{"formula": "HgCs2Cl4", "sg": "P2_1/m", "xc": "r2SCAN+rVV10", "calculated energy gap [eV]": 3.23}
{"formula": "KTaP2O8", "sg": "P-3", "xc": "r²SCAN", "calculated energy gap [eV]": 4.20}
{"formula": "MnTiI2Cl2", "sg": "P-3m1", "xc": "HSE", "calculated energy gap [eV]": 2.08}
{"formula": "α-GeSe", "xc": "HSE", "calculated energy gap [eV]": 0.36, "expt.": "band gap 1.1 eV (orthorhombic distorted rocksalt)"}
{"formula": "Ag3SeCl", "sg": "R3", "xc": "HSE", "calculated energy gap [eV]": 1.49}
{"formula": "B2 ScIr", "sg": "Pm-3m", "xc": "GGA-PBE", "calculated energy gap [eV]": 0.00}
{"formula": "LaCrO4", "sg": "P21/c", "xc": "HSE", "calculated energy gap [eV]": 2.30}
{"formula": "CaLi4P2", "sg": "R-3m", "xc": "HSE", "calculated energy gap [eV]": 1.74}
{"formula": "Cu3SbI6", "sg": "P31m", "xc": "HSE", "calculated energy gap [eV]": 2.07}
{"formula": "NbScSe2", "sg": "P6_3/mmc", "case": "NSP calculation", "xc": "r²SCAN", "calculated energy gap [eV]": 0.00}
{"formula": "SrIBr", "sg": "Pnma", "xc": "HSE", "calculated energy gap [eV]": 4.54, "expt.": "optical gap 5.7 eV (78 K)"}
{"formula": "YMgFe3Co", "sg": "R3m", "xc": "r²SCAN", "calculated energy gap [eV]": 0.00}
{"formula": "PdNaF3", "sg": "Pnma", "xc": "HSE", "calculated energy gap [eV]": 3.84}
{"formula": "TiCa2GeO6", "sg": "I4/m", "xc": "HSE", "calculated energy gap [eV]": 4.67}
{"formula": "Ir2CaP2", "sg": "I4/mmm", "case": "NSP calculation", "xc": "r²SCAN", "calculated energy gap [eV]": 0.00}
{"formula": "NaB2F7", "sg": "P2_1", "xc": "HSE", "calculated energy gap [eV]": 10.47}
{"formula": "P-AuBr", "xc": "DD-r2SCANH with spin-orbit coupling", "calculated energy gap [eV]": 2.98}
{"formula": "ScBa2HO3", "sg": "I4mm", "xc": "HSE", "calculated energy gap [eV]": 4.99}
{"formula": "Mn2FeTe3", "sg": "Pmmn", "xc": "HSE", "calculated energy gap [eV]": 2.14}
{"formula": "Pt3Rb2O8", "sg": "Pmma", "xc": "r2SCAN+rVV10", "calculated energy gap [eV]": 0.16}
{"formula": "Ta2SrO6", "sg": "Cmcm", "xc": "HSE", "calculated energy gap [eV]": 3.96, "expt.": "Ta2SrO6 (phase not stated): band gap 4.4 eV (powder)"}
{"formula": "Ta2Hf3Zn2O13", "sg": "P1", "case": "NSP calculation", "xc": "HSE", "calculated energy gap [eV]": 5.04}
{"formula": "Lu2HfH2O4", "sg": "P42/nmc", "xc": "HSE", "calculated energy gap [eV]": 4.07}
{"formula": "Ga2Co3Sr", "sg": "P6/mmm", "case": "NSP calculation", "xc": "r²SCAN", "calculated energy gap [eV]": 0.00}